## MoCo4Pt [F-43m], +3% biaxial strain in the (001) plane, other dimensions held
LDA results
magnetization M: 0.47 μB per atom

## AlBiZnSeTe3 [No. 1]
AK13 results
calculated band gap: 1.15 eV

## ε1-Cu3Ge [Pmmn], +1% biaxial strain in the (001) plane
PET-MAD-S 1.6 (machine-learned potential) results
strain-induced change in total energy: 1.353 meV atom⁻¹
direction-averaged in-plane stress σ_ip (positive for tension): 1.740 GPa

## ordered TiCoSi0.5Ge0.5 [No. 6], Pm ordering, 58% unlike pairs
BEEF-vdW results
remark: doubtful: it includes the strain energy of another functional's geometry
formation energy from the elements: -0.66 eV per atom

## As2Sb2Se3Te3 [Pm]
r2SCAN results
density of states within about 0.2 eV of the Fermi energy: 0.119 states/eV per atom

## Zn3STe2 [No. 156]
r2SCAN results
effective mass of electrons: 0.17 m0

## Zn2SrF6 [No. 12]
SevenNet-0 (machine-learned potential) results
softest optical mode frequency at q = 0 (negative if unstable): 73.51 1/cm

## copper aluminum disulfide [No. 84]
DD-r2SCANH results
calculated band gap: 5.21 eV
experiment: CuAlS2 (I-42d): band gap 3.6 eV (direct)

## ordered Mg0.2Zn0.8S0.2Te0.8 [No. 119]
HSEsol results
calculated E_g^dir: 2.076 eV

## HgCu2SiSTe3 [No. 8]
TASK results
effective mass of electrons: 0.18 m0

## C2H8N6NiS2 [P21/c], at 4 GPa
optB88-vdW results
calculated E_g^dir: 1.615 eV

## ReUB3 [No. 194], [11-20] axis strained uniaxially by +0.8%
HSE06 results
strain-induced change in total energy: 1.294 meV atom⁻¹
uniaxial stress (+ tensile, − compressive): 4.468 GPa

## SnCdCu2SeS3 [No. 1]
r2SCAN results
mass per unit volume: 5.032 g/cc
average nearest-neighbor distance: 2.364 Å
unit-cell parameter a: 5.578 Å
cell length b: 5.596 Å
unit-cell edge length c: 6.861 Å
Sn-site bond length averaged over the 4 nearest neighbours: 2.485 Å

## Ca2GeSe4 [P21/m]
PET-OMAD-S (machine-learned potential) results
softest optical mode frequency at q = 0 (negative if unstable): -67.19 1/cm

## AlIn5P5Sb [No. 25], [100] axis strained uniaxially by -2%
MACE-MPA-0 (machine-learned potential) results
strain-induced change in total energy: 2.520 meV atom⁻¹
uniaxial stress (+ tensile, − compressive): -1.503 GPa

## C14H12O8S4 [No. 2], [001] axis strained uniaxially by +1%
r2SCAN+D3(BJ) results
unit-cell parameter a: 6.821 Å
cell length b: 7.748 Å
unit-cell edge length c: 8.455 Å
mass per unit volume: 1.718 g/cc
average nearest-neighbor distance: 1.249 Å
minimum first-shell coordination distance d_min of S: 1.736 Å
experiment: C14H12O8S4 (P-1): a = 6.867, b = 7.878, c = 8.434 Å (single crystal, 100 K, single-crystal X-ray diffraction, on the paper's own axes)

## MnVSe3 [P21/m]
TM results
remark: doubtful: it includes the strain energy of another functional's geometry
formation energy from the elements: -0.65 eV per atom

## AlAu6La2 [No. 164], uniaxially strained by +1.6% along [0001], zero transverse strain
HSE06 results
density of states within about 0.2 eV of the Fermi energy: 0.369 states/eV per atom
uniaxial stress (+ tensile, − compressive): 2.095 GPa

## Zn3PbSe3Te [No. 25]
r2SCAN results
formation energy from the elements: -0.63 eV per atom

## ordered Ge1.25Si1.75C [No. 6]
PBEsol+D3(BJ) results
density of states within about 0.4 eV of the Fermi energy: 0.092 states/eV per atom

## GaInS3 [No. 169], (0001)-plane biaxial strain: -2%
r2SCAN results
strain-induced change in total energy: 4.540 meV atom⁻¹
direction-averaged in-plane stress σ_ip (positive for tension): -1.486 GPa

## NiSb2Se6 [No. 12]
HSE06 results
calculated band gap: 0.00 eV

## laitakarite (Bi4Se3) [No. 166], (10-10)-plane biaxial strain: +2%
r2SCAN+D3(BJ) results
calculated band gap: 0.00 eV

## Ir2Mn [No. 12]
PBEsol results
remark: not the ground state; doubtful
density of states within about 0.2 eV of the Fermi energy: 0.934 states/eV per atom
arithmetic mean of the Voigt and Reuss shear moduli: 196.3 GPa
VRH Young's modulus: 499.5 GPa
VRH Poisson's ratio: 0.272
polycrystalline longitudinal elastic wave velocity v_l: 5.759 km s⁻¹
transverse elastic wave velocity in the polycrystal: 3.223 km s⁻¹

## AlPd7Ge2 [No. 139]
BEEF-vdW results
density of states within about 0.2 eV of the Fermi energy: 0.315 states/eV per atom

## W2Cr5 [No. 139]
PET-OMat-S (machine-learned potential) results
remark: without LO-TO splitting
highest optical phonon frequency at Γ: 323 1/cm

## Si5P, freestanding sheet
r2SCAN results
calculated band gap: 0.00 eV

## MoTl4S4 [No. 215]
r2SCAN results
remark: doubtful; without LO-TO splitting
highest optical phonon frequency at Γ: 360 1/cm

## Hf2GaRbO6 [No. 123], (110)-plane biaxial strain: +4.5%
PBEsol results
volume: 15.3 Å³ per atom

## β-indium monoselenide [No. 194], +1.12% shear, axes [11-20] and [1-100]
rev-vdW-DF2 results
strain-induced change in total energy: 0.244 meV atom⁻¹
shear stress σ_s: 0.233 GPa

## beta-HgS [F-43m], +3.6% uniaxial strain along [110]
SevenNet-l3i5 (machine-learned potential) results
volume: 27.3 Å³ per atom
experiment: unstrained HgS (F-43m): volume 25.05 Å³/atom (diffraction)

## Ti4N2O5 [No. 108], using the Zr4N2O5 cell parameters
r2SCAN results
effective mass of electrons: 4.73 m0